Computed values

r²SCAN run on hexagonal W4Si8N16F [P63/mmc, No. 194] finished: crystal density = 6.50 g/cc, formation energy ΔEcp relative to the most competing phases = 67 meV per atom, atomization energy per atom = 6.17 eV/atom, N(EF) = 0.10 per eV per atom
r²SCAN run on monoclinic Hf12Ti35Ru [Pm, No. 6] finished: mean atomic volume = 18.5 Å³ per atom
a learned potential, on slabs that it relaxed and DFT didn't run on cubic Cu10Al6TiTe16 [I-43m, No. 217] finished: average surface energy of the equilibrium crystal shape from slabs relaxed with a machine-learned potential rather than DFT = 0.52 J/m^2, surface area share of the dominant form in the equilibrium morphology (slabs relaxed by ML potential, not DFT) = 100 %, flatness of the Wulff polyhedron based on surface slabs relaxed only with a machine-learned force field = 1, equilibrium crystal shape (ECS) elongation from MLFF-relaxed slabs without DFT relaxation = 1, Wulff shape sphericity (MLIP-relaxed slabs, no DFT relaxation) = 0.90
r²SCAN run on tetragonal TiRu4AlSi2 [P4/mmm, No. 123] finished: mean atomic volume = 12.9 Å³ per atom
r²SCAN run on trigonal NaMgAlB26C6N20 [P3, No. 143] finished: shear modulus μ = 80 GPa, Young's modulus E = 197 GPa
r²SCAN run on tetragonal Re9Al8Si10 [I4mm, No. 107] finished: enthalpy of formation = -0.48 eV/atom
r²SCAN run on CuReO4 [P3121] finished: enthalpy of formation = -1.41 eV/atom
HSE06 run on monoclinic LiHg2AlO4 [P2/c, No. 13] finished: computed bandgap energy = 3.30 eV
r²SCAN run on rock-salt PbTe finished: enthalpy of formation = -0.50 eV/atom [lab value: formation enthalpy = -70.6 kJ/mol (at 298 K)]
HSE06 run on α-MnS finished: enthalpy of formation = -1.17 eV/atom [lab value: formation enthalpy = -49.5 kcal/mol (α, 298 K)]
r²SCAN run on tetragonal Zr2WCd2 [I4/mmm, No. 139] finished: mean atomic volume = 20.6 Å³ per atom
r2SCAN+rVV10 run on tetragonal YSi(1 1 2) surface [I41/amd, No. 141] finished: electron work function = 3.63 eV